We ran PBEsol, harmonic on CaCo2Si2 (I4/mmm) and found that its lowest zone-centre optic phonon wavenumber calculated with PBEsol (negative when imaginary) is 217 cm^-1, its highest Γ-point phonon frequency without LO-TO splitting (PBEsol) is 403 cm^-1, its PBEsol-calculated frequency of the lowest-lying cell-doubling phonon (negative for an unstable mode) is 117 cm^-1, its GGA-PBEsol frequency of the leading phonon instability (negative, 0 if absent) is 0 cm^-1, its maximum phonon frequency (PBEsol) is 403 cm^-1 and its mean vibrational frequency calculated with the PBEsol functional is 266 cm^-1. When HfZrH (Cmme) (element: H) is calculated with PBEsol, harmonic, the lowest zone-centre optic phonon wavenumber calculated with PBEsol (negative when imaginary) is 93 cm^-1, the highest Γ-point phonon frequency without LO-TO splitting (PBEsol) is 1410 cm^-1, the PBEsol-calculated frequency of the lowest-lying cell-doubling phonon (negative for an unstable mode) is 46 cm^-1, the GGA-PBEsol frequency of the leading phonon instability (negative, 0 if absent) is 0 cm^-1, the maximum phonon frequency (PBEsol) is 1418 cm^-1 and the mean vibrational frequency calculated with the PBEsol functional is 530 cm^-1. When HfGeSi (Cmcm) (element: Ge) is calculated with PBEsol, harmonic, the lowest zone-centre optic phonon wavenumber calculated with PBEsol (negative when imaginary) is 90 cm^-1, the highest Γ-point phonon frequency without LO-TO splitting (PBEsol) is 310 cm^-1, the PBEsol-calculated frequency of the lowest-lying cell-doubling phonon (negative for an unstable mode) is 61 cm^-1, the GGA-PBEsol frequency of the leading phonon instability (negative, 0 if absent) is 0 cm^-1, the maximum phonon frequency (PBEsol) is 322 cm^-1 and the mean vibrational frequency calculated with the PBEsol functional is 197 cm^-1. When SrMgBiH (P-3m1) (element: Sr) is calculated with PBEsol, harmonic, the lowest zone-centre optic phonon wavenumber calculated with PBEsol (negative when imaginary) is 50 cm^-1, the highest Γ-point phonon frequency without LO-TO splitting (PBEsol) is 1170 cm^-1, the PBEsol-calculated frequency of the lowest-lying cell-doubling phonon (negative for an unstable mode) is 22 cm^-1, the GGA-PBEsol frequency of the leading phonon instability (negative, 0 if absent) is 0 cm^-1, the maximum phonon frequency (PBEsol) is 1195 cm^-1 and the mean vibrational frequency calculated with the PBEsol functional is 280 cm^-1. We ran PBEsol, harmonic on fluorite-type MgF2 and found that its lowest zone-centre optic phonon wavenumber calculated with PBEsol (negative when imaginary) is 252 cm^-1, its highest Γ-point phonon frequency without LO-TO splitting (PBEsol) is 392 cm^-1, its PBEsol-calculated frequency of the lowest-lying cell-doubling phonon (negative for an unstable mode) is -140 cm^-1, its GGA-PBEsol frequency of the leading phonon instability (negative, 0 if absent) is -140 cm^-1 and its maximum phonon frequency (PBEsol) is 539 cm^-1. Experimentally, MgF2 (P42/mnm) has a highest zone-centre phonon of 515 cm⁻¹ (polarized Raman scattering at room temperature). When LiSc3C4 (Immm) is calculated with PBEsol, harmonic, the lowest zone-centre optic phonon wavenumber calculated with PBEsol (negative when imaginary) is 211 cm^-1, the highest Γ-point phonon frequency without LO-TO splitting (PBEsol) is 1231 cm^-1, the PBEsol-calculated frequency of the lowest-lying cell-doubling phonon (negative for an unstable mode) is 127 cm^-1, the GGA-PBEsol frequency of the leading phonon instability (negative, 0 if absent) is 0 cm^-1, the maximum phonon frequency (PBEsol) is 1231 cm^-1 and the mean vibrational frequency calculated with the PBEsol functional is 418 cm^-1. We ran PBEsol, harmonic on RbWN2 (Fd-3m) and found that its lowest zone-centre optic phonon wavenumber calculated with PBEsol (negative when imaginary) is -82 cm^-1, its highest Γ-point phonon frequency without LO-TO splitting (PBEsol) is 1067 cm^-1, its PBEsol-calculated frequency of the lowest-lying cell-doubling phonon (negative for an unstable mode) is -93 cm^-1, its GGA-PBEsol frequency of the leading phonon instability (negative, 0 if absent) is -93 cm^-1 and its maximum phonon frequency (PBEsol) is 1067 cm^-1. When ThAu2Ga2 (I4/mmm) (element: Au) is calculated with PBEsol, harmonic, the lowest zone-centre optic phonon wavenumber calculated with PBEsol (negative when imaginary) is 36 cm^-1, the highest Γ-point phonon frequency without LO-TO splitting (PBEsol) is 191 cm^-1, the PBEsol-calculated frequency of the lowest-lying cell-doubling phonon (negative for an unstable mode) is 27 cm^-1, the GGA-PBEsol frequency of the leading phonon instability (negative, 0 if absent) is 0 cm^-1, the maximum phonon frequency (PBEsol) is 212 cm^-1 and the mean vibrational frequency calculated with the PBEsol functional is 111 cm^-1. When half-Heusler ScPtSb (F-43m) (element: Sb) is calculated with PBEsol, harmonic, the lowest zone-centre optic phonon wavenumber calculated with PBEsol (negative when imaginary) is 158 cm^-1, the highest Γ-point phonon frequency without LO-TO splitting (PBEsol) is 228 cm^-1, the PBEsol-calculated frequency of the lowest-lying cell-doubling phonon (negative for an unstable mode) is 74 cm^-1, the GGA-PBEsol frequency of the leading phonon instability (negative, 0 if absent) is 0 cm^-1, the maximum phonon frequency (PBEsol) is 265 cm^-1 and the mean vibrational frequency calculated with the PBEsol functional is 160 cm^-1. When Ti3B4Sb (P-6m2) (element: Sb) is calculated with PBEsol, harmonic, the lowest zone-centre optic phonon wavenumber calculated with PBEsol (negative when imaginary) is 106 cm^-1, the highest Γ-point phonon frequency without LO-TO splitting (PBEsol) is 805 cm^-1, the PBEsol-calculated frequency of the lowest-lying cell-doubling phonon (negative for an unstable mode) is 70 cm^-1, the GGA-PBEsol frequency of the leading phonon instability (negative, 0 if absent) is 0 cm^-1, the maximum phonon frequency (PBEsol) is 826 cm^-1 and the mean vibrational frequency calculated with the PBEsol functional is 439 cm^-1. We ran PBEsol, harmonic on cubic NaMgF3 (element: Na) and found that its lowest zone-centre optic phonon wavenumber calculated with PBEsol (negative when imaginary) is -50 cm^-1, its highest Γ-point phonon frequency without LO-TO splitting (PBEsol) is 539 cm^-1, its PBEsol-calculated frequency of the lowest-lying cell-doubling phonon (negative for an unstable mode) is -123 cm^-1, its GGA-PBEsol frequency of the leading phonon instability (negative, 0 if absent) is -123 cm^-1, its maximum phonon frequency (PBEsol) is 624 cm^-1 and its ω_tilt of the octahedra (PBEsol, negative if imaginary) is -123 cm^-1. We ran PBEsol, harmonic on NaOH (R3m) and found that its lowest zone-centre optic phonon wavenumber calculated with PBEsol (negative when imaginary) is 214 cm^-1, its highest Γ-point phonon frequency without LO-TO splitting (PBEsol) is 3630 cm^-1, its PBEsol-calculated frequency of the lowest-lying cell-doubling phonon (negative for an unstable mode) is 53 cm^-1, its GGA-PBEsol frequency of the leading phonon instability (negative, 0 if absent) is 0 cm^-1, its maximum phonon frequency (PBEsol) is 3649 cm^-1 and its mean vibrational frequency calculated with the PBEsol functional is 672 cm^-1. When CsRbCoH5 (P2_1/m) is calculated with PBEsol, harmonic, the lowest zone-centre optic phonon wavenumber calculated with PBEsol (negative when imaginary) is 38 cm^-1, the highest Γ-point phonon frequency without LO-TO splitting (PBEsol) is 1853 cm^-1, the PBEsol-calculated frequency of the lowest-lying cell-doubling phonon (negative for an unstable mode) is 21 cm^-1, the GGA-PBEsol frequency of the leading phonon instability (negative, 0 if absent) is 0 cm^-1, the maximum phonon frequency (PBEsol) is 1867 cm^-1 and the mean vibrational frequency calculated with the PBEsol functional is 669 cm^-1. When LaRu2Ga2C (P4/mmm) (at: A) is calculated with PBEsol, harmonic, the lowest zone-centre optic phonon wavenumber calculated with PBEsol (negative when imaginary) is 118 cm^-1, the highest Γ-point phonon frequency without LO-TO splitting (PBEsol) is 492 cm^-1, the PBEsol-calculated frequency of the lowest-lying cell-doubling phonon (negative for an unstable mode) is -51 cm^-1, the GGA-PBEsol frequency of the leading phonon instability (negative, 0 if absent) is -51 cm^-1, the maximum phonon frequency (PBEsol) is 709 cm^-1 and the lowest PBEsol phonon frequency at the A point (negative if imaginary) is -51 cm^-1. When Pd2ZrIn (Fm-3m) is calculated with PBEsol, harmonic, the lowest zone-centre optic phonon wavenumber calculated with PBEsol (negative when imaginary) is 77 cm^-1, the highest Γ-point phonon frequency without LO-TO splitting (PBEsol) is 168 cm^-1, the PBEsol-calculated frequency of the lowest-lying cell-doubling phonon (negative for an unstable mode) is 43 cm^-1, the largest imaginary phonon frequency (PBEsol, given as negative, 0 if none) is 0 cm^-1, the maximum phonon frequency (PBEsol) is 188 cm^-1 and the mean vibrational frequency calculated with the PBEsol functional is 116 cm^-1. When BiTaS2 (P6_3/mmc) (element: Bi) is calculated with PBEsol, harmonic, the lowest zone-centre optic phonon wavenumber calculated with PBEsol (negative when imaginary) is 12 cm^-1, the highest Γ-point phonon frequency without LO-TO splitting (PBEsol) is 386 cm^-1, the PBEsol-calculated frequency of the lowest-lying cell-doubling phonon (negative for an unstable mode) is 6 cm^-1, the GGA-PBEsol frequency of the leading phonon instability (negative, 0 if absent) is 0 cm^-1, the maximum phonon frequency (PBEsol) is 386 cm^-1 and the mean vibrational frequency calculated with the PBEsol functional is 206 cm^-1. When FeNi2P2 (P-4m2) is calculated with PBEsol, harmonic, the lowest zone-centre optic phonon wavenumber calculated with PBEsol (negative when imaginary) is 161 cm^-1, the highest Γ-point phonon frequency without LO-TO splitting (PBEsol) is 449 cm^-1, the PBEsol-calculated frequency of the lowest-lying cell-doubling phonon (negative for an unstable mode) is 95 cm^-1, the GGA-PBEsol frequency of the leading phonon instability (negative, 0 if absent) is 0 cm^-1, the maximum phonon frequency (PBEsol) is 483 cm^-1 and the mean vibrational frequency calculated with the PBEsol functional is 262 cm^-1. We ran PBEsol, harmonic on CdBeSiO4 (I-4) and found that its lowest zone-centre optic phonon wavenumber calculated with PBEsol (negative when imaginary) is 112 cm^-1, its highest Γ-point phonon frequency without LO-TO splitting (PBEsol) is 897 cm^-1, its PBEsol-calculated frequency of the lowest-lying cell-doubling phonon (negative for an unstable mode) is 39 cm^-1, its GGA-PBEsol frequency of the leading phonon instability (negative, 0 if absent) is 0 cm^-1, its maximum phonon frequency (PBEsol) is 1024 cm^-1 and its mean vibrational frequency calculated with the PBEsol functional is 481 cm^-1. We ran PBEsol, harmonic on BaAuSnBi (Cmcm) and found that its lowest zone-centre optic phonon wavenumber calculated with PBEsol (negative when imaginary) is -22 cm^-1, its highest Γ-point phonon frequency without LO-TO splitting (PBEsol) is 159 cm^-1, its PBEsol-calculated frequency of the lowest-lying cell-doubling phonon (negative for an unstable mode) is -12 cm^-1, its GGA-PBEsol frequency of the leading phonon instability (negative, 0 if absent) is -22 cm^-1 and its maximum phonon frequency (PBEsol) is 159 cm^-1. We ran PBEsol, harmonic on Ti2CN (R-3m) (element: Ti) and found that its lowest zone-centre optic phonon wavenumber calculated with PBEsol (negative when imaginary) is 234 cm^-1, its highest Γ-point phonon frequency without LO-TO splitting (PBEsol) is 712 cm^-1, its PBEsol-calculated frequency of the lowest-lying cell-doubling phonon (negative for an unstable mode) is 162 cm^-1, its GGA-PBEsol frequency of the leading phonon instability (negative, 0 if absent) is 0 cm^-1, its maximum phonon frequency (PBEsol) is 712 cm^-1 and its mean vibrational frequency calculated with the PBEsol functional is 428 cm^-1. When NaZr2N3 (Immm) is calculated with PBEsol, harmonic, the lowest zone-centre optic phonon wavenumber calculated with PBEsol (negative when imaginary) is 154 cm^-1, the highest Γ-point phonon frequency without LO-TO splitting (PBEsol) is 612 cm^-1, the PBEsol-calculated frequency of the lowest-lying cell-doubling phonon (negative for an unstable mode) is 71 cm^-1, the GGA-PBEsol frequency of the leading phonon instability (negative, 0 if absent) is 0 cm^-1, the maximum phonon frequency (PBEsol) is 659 cm^-1 and the mean vibrational frequency calculated with the PBEsol functional is 345 cm^-1. We ran PBEsol, harmonic on Li2GeWO6 (R3) and found that its lowest zone-centre optic phonon wavenumber calculated with PBEsol (negative when imaginary) is 188 cm^-1, its highest Γ-point phonon frequency without LO-TO splitting (PBEsol) is 886 cm^-1, its PBEsol-calculated frequency of the lowest-lying cell-doubling phonon (negative for an unstable mode) is 93 cm^-1, its GGA-PBEsol frequency of the leading phonon instability (negative, 0 if absent) is 0 cm^-1, its maximum phonon frequency (PBEsol) is 888 cm^-1 and its mean vibrational frequency calculated with the PBEsol functional is 391 cm^-1. We ran PBEsol, harmonic on Rb2MnF6 (Fm-3m) and found that its lowest zone-centre optic phonon wavenumber calculated with PBEsol (negative when imaginary) is 61 cm^-1, its highest Γ-point phonon frequency without LO-TO splitting (PBEsol) is 610 cm^-1, its PBEsol-calculated frequency of the lowest-lying cell-doubling phonon (negative for an unstable mode) is 37 cm^-1, its GGA-PBEsol frequency of the leading phonon instability (negative, 0 if absent) is 0 cm^-1, its maximum phonon frequency (PBEsol) is 660 cm^-1 and its mean vibrational frequency calculated with the PBEsol functional is 250 cm^-1. When it is measured, the highest zone-centre phonon is 630 cm⁻¹ (powder, infrared absorption in Nujol mull). We ran PBEsol, harmonic on Sr2Pd3Ag (P6_3/mmc) and found that its lowest zone-centre optic phonon wavenumber calculated with PBEsol (negative when imaginary) is 57 cm^-1, its highest Γ-point phonon frequency without LO-TO splitting (PBEsol) is 196 cm^-1, its PBEsol-calculated frequency of the lowest-lying cell-doubling phonon (negative for an unstable mode) is 30 cm^-1, its GGA-PBEsol frequency of the leading phonon instability (negative, 0 if absent) is 0 cm^-1, its maximum phonon frequency (PBEsol) is 196 cm^-1 and its mean vibrational frequency calculated with the PBEsol functional is 112 cm^-1.